First-principles data

compound & symmetry & system & experimental value & functional & remark & result \\
\hline
monoclinic Pt$_2$Sn$_4$Ta$_2$PSe$_{15}$ & #8 & small pair separation & - & r²SCAN+rVV10 & - & density of states within about 0.4 eV of the Fermi level 0.288 states/eV per atom \\
Zr3PdPt3As4 & Cm & - & - & HSE06 hybrid DFT & - & energy of mixing from Zr3Pt4As4 and Zr3Pd4As4 in the I-42m structure -0.841 meV/atom \\
trigonal Al$_2$NbHf$_3$C$_2$ & #156 & - & - & MACE-MPA-0 (machine-learned potential) & - & bulk modulus 148 GPa \\
Co4Cu7Al & Cm & neutral Co vacancy (next to 1 Al, 2 Co and 9 Cu), 36-atom cell, from the pure elements & - & optPBE-vdW & doubtful: it includes the strain energy of another functional's geometry & defect formation energy 0.54 eV \\
monoclinic As$_2$Se$_3$ & #12 & substitutional carbon impurity at the arsenic site (3-fold site), substitution level 1/12 & - & rVV10 & doubtful & substitution energy 3.13 eV \\
trigonal TaHf$_2$Se$_3$Te$_3$ & #156 & - & - & vdW-DF3-opt2 & - & density of states within about 0.4 eV of the Fermi level 0.375 states/eV per atom \\
triclinic Ir$_4$P$_3$N$_5$ & #1 & - & - & AM05 & doubtful & hole mass (harmonic mean over directions) 0.426 m_e \\
Si2CSn & P2/m & - & - & HSE06 hybrid DFT & - & density of states within about 0.4 eV of the Fermi level 0.033 states/eV per atom \\
hexagonal GaYO$_3$ & #185 & substitutional iron impurity at the gallium site, substitution level 1/6 & - & GW (G₀W₀@r²SCAN) & doubtful & calculated widest gap near the Fermi level 3.649 eV \\
cubic Ir$_3$Nb & #221 & substitutional tungsten impurity at the niobium site, substitution level 1/8 & - & vdW-DF-cx & - & density of states within about 0.4 eV of the Fermi level 0.426 states/eV per atom \\
AlGa$_3$Zr$_3$ & - & (100) surface slab, thickness t ≈ 10 Å (ordered-cell indices), In substitution at the outermost Al sites & - & r2SCAN meta-GGA & - & calculated band gap 0.00 eV \\
trigonal ReNa$_2$I$_6$ & #162 & - & - & rVV10 & not the ground state & volume 37.1 Å³ per atom \\
orthorhombic Rh$_3$RuZr$_4$ & #38 & - & - & r2SCAN meta-GGA & - & density of states within about 0.4 eV of the Fermi level 0.442 states/eV per atom; shear modulus (Hill average) 63.37 GPa; Young's modulus (Hill average) 169.9 GPa; Poisson's ratio (Hill average) 0.340; longitudinal speed of sound in a polycrystal 5.398 km/s; transverse speed of sound in a polycrystal 2.656 km/s \\
tetragonal ZnCaBa (100) & #129 & 9.6 Å thin film & - & DFT (PBEsol) & doubtful & density of states within about 0.2 eV of the Fermi level 1.012 states/eV per atom \\
YRh4B4 & P42/nmc & Al substituting for B, 1 in 16 & - & r2SCAN meta-GGA & - & lattice constant a 5.357 Å; lattice constant c 7.455 Å; mean distance from the doped site to its nearest neighbour 2.153 Å; change in volume per atom 2.308 % \\
tetragonal ZrNi$_2$Ge$_2$ & #139 & substitutional aluminum impurity at the germanium site, substitution level 1/10 & - & r2SCAN meta-GGA & - & lattice constant a 3.840 Å; lattice constant c 9.943 Å; mean distance from the doped site to its 5 nearest neighbours 2.324 Å; change in volume per atom 0.107 % \\
monoclinic Cr$_5$W (110) & #12 & 11.0 Å thin film & - & AM05 & - & density of states within about 0.2 eV of the Fermi level 0.996 states/eV per atom \\
Nb2V3Rh & P63/mmc & Zr substituting for Nb, 1 in 12 & - & HSE06 hybrid DFT & - & density of states within about 0.4 eV of the Fermi level 0.683 states/eV per atom \\
cubic AgYMg$_2$ (110) & #216 & 5.0 Å thin film & - & r²SCAN+D3(BJ)+SOC & doubtful: it includes the strain energy of another functional's geometry & surface energy 1.11 J/m² \\
tetragonal ZnCu$_2$Br$_4$ & #111 & - & - & DFT (PBEsol) & - & mean electron mass 0.23 electron masses \\
L12 Co$_3$Ta & - & substitutional niobium impurity at the cobalt site, substitution level 1/24 & - & MS-B86bl & doubtful: a missing or small moment may come from starting with too little spin, or none & density of states within about 0.4 eV of the Fermi level 0.763 states/eV per atom \\
Al$_4$Ni$_2$RhIr & - & (11-20) surface slab, thickness ≈ 8 Å, indexed as {110} in the underlying cubic cell, Ga substituted for the outermost Al & - & HSE06 hybrid DFT & - & work function 4.93 eV \\
cubic PdHf$_2$ & #227 & neutral vacancy on the palladium sublattice, simulation box of 24 atoms & - & TM & - & density of states within about 0.4 eV of the Fermi level 1.106 states/eV per atom \\
rhombohedral Zn$_4$Sc$_2$MgCa (10-10) & #166 & 4.1 Å thin film & - & r²SCAN+rVV10 & - & surface energy 1.30 J/m² \\
tetragonal CuUPO & #129 & - & ordered moment 2.42 μB (for U, 2 K, neutron powder diffraction) & HSE06 hybrid DFT & - & density of states within about 0.2 eV of the Fermi level 0.029 states/eV per atom; spin polarisation near the Fermi level 37.81 %; largest spin moment on one atom 1.693 μB \\
trigonal W$_3$NbS$_5$Te$_3$ & #156 & - & - & HSE06+D3(BJ) & - & density of states within about 0.4 eV of the Fermi level 0.232 states/eV per atom \\
MgPd5Zn2 & I4/mmm & - & - & vdW-DF-C09 & - & density of states within about 0.2 eV of the Fermi level 0.211 states/eV per atom \\
tetragonal MnCuTlSe$_2$ & #119 & neutral antisite manganese on the copper sublattice, simulation box of 25 atoms & - & r²SCAN+rVV10 & not the ground state & net spin moment of the cell 29 μB; largest spin moment on one atom 4.307 μB \\
monoclinic V$_3$Ti$_2$Si$_4$ (010) & #14 & 9.6 Å thin film & - & DFT (PBEsol) & - & density of states within about 0.2 eV of the Fermi level 0.712 states/eV per atom \\
triclinic ordered Zn$_{0.5}$Hg$_{0.5}$GeP$_{1.5}$As$_{0.5}$ & #1 & - & - & DFT-LDA & - & volume 21.2 Å³ per atom \\
BiTaO4 & P-1 & Lu substituting for Ta (site 1 of 2), 1 in 4 & undoped BiTaO4 (P-1): band gap 3.06 eV (powder, UV-vis diffuse reflectance) & HSE06 hybrid DFT & - & calculated widest gap near the Fermi level 2.278 eV; calculated gap between filled and empty levels 1.907 eV \\
orthorhombic Pt$_2$Co (001) & #63 & 3.8 Å thin film & - & PBEsol+SOC & - & net moment 0.90 μB per atom \\